DFT results

Sr3Cr2O5F2 (space group I4/mmm); PBE+U; heat of formation -3.1 eV/atom
Au7InO4 (space group C2/m, #12); DFT-PBE; effective mass of electrons 0.73 m₀
AlInO3 (space group R3m, #160); TPSS; heat of formation -2.0 eV/atom
TiCdTl2Te4 (space group I-42m, #121); revPBE; calculated energy band gap 1.1 eV
zinc-blende CdS (space group F-43m, #216), (111)-plane biaxial strain: +1.5%; RPBE+D3 (remark: doubtful); average ε∞ 6.000; mean long-wavelength refractive index 2.449; vs experiment: unstrained CdS (hawleyite, F-43m): refractive index 2.5 (at 589 nm); unstrained CdS (zincblende, F-43m): electronic permittivity 5.27
fcc Co; MEAM (force field); longitudinal wave velocity of the polycrystalline aggregate 5.942 km s⁻¹; transverse sound velocity vt of the polycrystalline aggregate 3.159 km s⁻¹; θD from elastic constants 471.8 K; vs experiment: Debye temperature 410 K (cubic); Co (P63/mmc): longitudinal speed of sound 5.88 km/s (293 K), transverse speed of sound 3.049 km/s (298 K)
Al2AsSb (space group Pmn21, #31); PET-OMat-S (machine-learned potential); heat of formation -0.3 eV/atom
Ni3ZnO4 (space group R-3m, #166), (0001)-plane biaxial strain: -2%; mBJ; total magnetic moment per atom 0.0 μB per atom
HgS (space group I4/mmm, #139); rev-vdW-DF2; atomic volume 21 A^3/atom; vs experiment: HgS (F-43m): volume 25.05 Å³/atom (diffraction)
SnBaO2 (space group P4mm, #99); r²SCAN+rVV10; calculated energy band gap 1.0 eV
PbGaPt6 (space group P4/mmm, #123), (100)-plane biaxial strain: +1.5%; DFT-PBE; atomic volume 17 A^3/atom
In2PN (space group P3m1, #156); DFT-PBE; frequency of the lowest Γ-point optical mode (negative values denote imaginary frequencies) 61.20 1/cm
corundum-type Mn2O3; DFT-PBE; atomic volume 10 A^3/atom; vs experiment: Mn2O3 (Ia-3): volume 10.48 Å³/atom (diffraction)
TiHfSi2 (space group Cmmm, #65); DFT-PBEsol (remark: doubtful); DOS near EF (about ±0.2 eV) 0.459 states/eV per atom
BaSi (space group Cmcm, #63); DFT-PBEsol; volumetric mass density 4.573 g/cm³; mean nearest-neighbor separation 2.908 angstrom; cell length a 4.939 angstrom; unit-cell edge length b 11.94 angstrom; c-axis length 4.075 angstrom; average distance from the Ba site to its 15 nearest neighbors 3.758 angstrom; vs experiment: density 4.433 g/cm³ (X-ray), a = 5.028, b = 11.929, c = 4.131 Å (diffraction, on the paper's own axes)
ZnMg3Te4 (space group Cmmm, #65); DFT-r2SCAN; volumetric mass density 5.187 g/cm³; mean nearest-neighbor separation 2.828 angstrom; cell length a 8.462 angstrom; unit-cell edge length b 11.67 angstrom; c-axis length 4.205 angstrom; average distance from the Mg site to its 6 nearest neighbors 2.975 angstrom
NiCo2Si6 (space group I4/mmm, #139), +2% [110] uniaxial strain; PET-OMAD-S (machine-learned potential); strain energy per atom 2.604 meV atom⁻¹; uniaxial normal stress (compression negative) 3.160 GPa
Sc2AlB3N6 (space group P3m1); rev-vdW-DF2; atomic volume 11 A^3/atom
YbNaS2 (space group R-3m, #166); DFT-PBEsol; atomic volume 21 A^3/atom; vs experiment: volume 22.07 Å³/atom (diffraction)
LiLuCrO4 (space group P4/nmm); DFT-r2SCAN; max. atomic spin moment ms 2.060 Bohr magnetons
AuNaC2N2 (space group R-3, #148), (0001)-plane biaxial strain: +1%; HSE06@PBE; calculated energy band gap 2.2 eV
TiWO4 (space group P-6m2, #187); vdW-DF-C09; heat of formation -2.5 eV/atom
Pb4GeSn3 (space group P2, #3); revTPSS; atomic volume 37 A^3/atom
AgSrSeF (space group P4/nmm, #129); HSE06@PBE; calculated energy band gap 2.0 eV
Sn2GaInNi4 (space group Pmmm, #47); DFT-PBE; atomic volume 16 A^3/atom
Al4PAs3 (space group Cm, #8), (001)-plane biaxial strain: -1.5%; GLLB-SC; hole conductivity effective mass (directional harmonic mean) 0.420 m₀
Sn3SrBa2O9 (space group Cmmm, #65); MACE-MPA-0+D3(BJ) (machine-learned potential); compression modulus 142 GPa
AlGaIn2Se6 (space group Cm, #8); DFT-PBE; effective mass of electrons 0.29 m₀
FeMnSe2 (space group P-4m2, #115); DFT (LDA) (remark: doubtful); atomic volume 17 A^3/atom
W4SeS7 (space group Cm, #8), (100)-plane biaxial strain: -2%; r²SCAN+rVV10; hole conductivity effective mass (directional harmonic mean) 0.769 m₀
Fe2Co2N (space group P4/mmm), -3.6% biaxial strain in the (001) plane; PET-OMat-S (machine-learned potential); strain energy per atom 30.30 meV atom⁻¹; average in-plane stress (tensile positive) -12.89 GPa
Cd3Mg5S8 (space group P-4, #81), +1% [100] uniaxial strain; SevenNet-0 (machine-learned potential); strain energy per atom 0.239 meV atom⁻¹; uniaxial normal stress (compression negative) 0.317 GPa